Simulation summary

With PET-OMat-S+D3(BJ) (machine-learned potential), we obtain for rhombohedral ordered AlP0.5As0.5 [#166] a formation energy of -0.21 eV/atom.
Calculations on WSn3S2Se6 [P2/m] with rev-vdW-DF2 yield a mean distance from the W site to its 6 nearest neighbours of 2.566 Å.
Calculations on Sn2TiTe2Se4 [C2/m] (-3% biaxial strain in the (001) plane) with LDA yield a density of states within about 0.2 eV of the Fermi level of 0.588 states/eV per atom.
Calculations on CaAu2Al [P63/mmc] with PET-OMAD-S (machine-learned potential) (remark: without LO-TO splitting) yield a highest zone-center phonon of 251 cm-1.
Calculations on tetragonal Mn2Pd5Cu [#139] with GAM yield a magnetic moment of 1.17 μB/atom.
Calculations on monoclinic SnZrSe2Te2 [#12] with OFR2 (remark: doubtful: it includes the strain energy of another functional's geometry) yield a formation energy of -0.68 eV/atom.
Calculations on monoclinic LiNiS2 [#12] (under 6 GPa) with r2SCAN yield a density of states within about 0.4 eV of the Fermi level of 0.601 states/eV per atom.
Calculations on tetragonal CsRbNiH4 [#119] with HSE06 yield a formation energy of -0.26 eV/atom.
With PBEsol, we obtain for tetragonal YUO4 [#123] a volume of 12.3 Å³/atom.
With MS-PBEl, we obtain for Ca2ScAsO6 [Fm-3m] a hole mass (harmonic mean over directions) of 1.213 m_e.
With HISS+SOC, we obtain for C12H12N2Se2 [P-1] (at 3 GPa) a computed smallest direct gap of 3.238 eV.
Calculations on NbCo3 [I4/mmm] with RPA@PBEsol (remark: doubtful: it includes the strain energy of another functional's geometry) yield a formation energy of -0.02 eV/atom. In experiments on NbCo3 (phase not stated), the formation enthalpy is -14.1 kcal/mol (298 K).
With HSE06+D3, we obtain for monoclinic Bi4S2TeSeCl4 [#8] a computed band gap of 1.82 eV.
With PET-OMat-S (machine-learned potential), we obtain for beta-NiAs2 ((001) biaxial strain, ε = +2.25%) a volume of 16.8 Å³/atom. Experimentally, unstrained NiAs2 (Pnnm) has a volume of 16.29 Å³/atom (diffraction).
With PBEsol+D3(BJ), we obtain for rhombohedral H4SnNI3 [#146] a volume of 23.9 Å³/atom.
With PET-OMat-S (machine-learned potential), we obtain for Lu2ZnSi2 [Immm] a volume of 19.1 Å³/atom.